Calculated properties

TaSi2 in P6/mmm was studied in PET-OMAD-S (machine-learned potential), where its atomic volume equals 14.5 Å³/atom. Experiment gives TaSi2 (P6422) a volume of 14.47 Å³/atom (diffraction).
MnZn in Pm-3m was studied in HSE03, where its total magnetic moment per atom equals 1.95 Bohr magnetons per atom.
Cu was studied in RPBE, where its elastic stiffness coefficient c44 equals 70.11 GPa, its ν_H equals 0.334, its longitudinal wave speed c_L in a polycrystal equals 4.643 km s⁻¹, its S-wave velocity of the polycrystalline material equals 2.316 km s⁻¹ and its Debye temperature (elastic) equals 333.3 K. In the lab, it shows a C44 of 75.4 GPa (single crystal, 298 K, adiabatic), a Poisson's ratio of 0.35 (fcc, 293 K), a longitudinal speed of sound of 4760 m/s, or 4.76 km/s (fcc), a transverse speed of sound of 2.27 km/s (298 K) and a Debye temperature of 315 K (fcc, 298 K).
Hf2TiS6 in P-3m1 was studied in HSE06, where its calculated lowest direct bandgap equals 1.174 eV.
Ba2CaNb3O9 in Cmmm (+2% uniaxial strain along [100]) was studied in PET-OMAD-S (machine-learned potential), where its atomic volume equals 13.4 Å³/atom.
GeSSe in P3m1 was studied in PET-MAD-S 1.6+D3(BJ) (machine-learned potential), where its elastic stiffness coefficient c44 equals 9.22 GPa.
Within MACE-MPA-0 (machine-learned potential), SiGe3O8 in Immm (+3% biaxial strain in the (001) plane, other dimensions held) is found to have an E_strained − E_unstrained of 32.17 meV atom⁻¹ and a ⟨σ_∥⟩ (tension positive) of 17.25 GPa.
Within LDA, TaIrO4 in P21/c (remark: doubtful: the gap is so narrow that the bands may be inverted) is found to have an electron band mass of 1.01 m₀.